At the r2SCAN+rVV10 level, Co2S2BrCl (space group Pmm2) shows a volume per atom of 18.6 Å^3/atom. According to r2SCAN, Ga2Co2Se2S3 (space group C2) has a volume per atom of 21.3 Å^3/atom. At the PBE level, Bi2TmO4I (space group P4/mmm) shows a volume per atom of 18.7 Å^3/atom. Experiment gives it a volume of 18.01 Å³/atom (diffraction). According to PBE, ordered CoSb0.5As2.5 (space group C2/m) has a volume per atom of 18.7 Å^3/atom.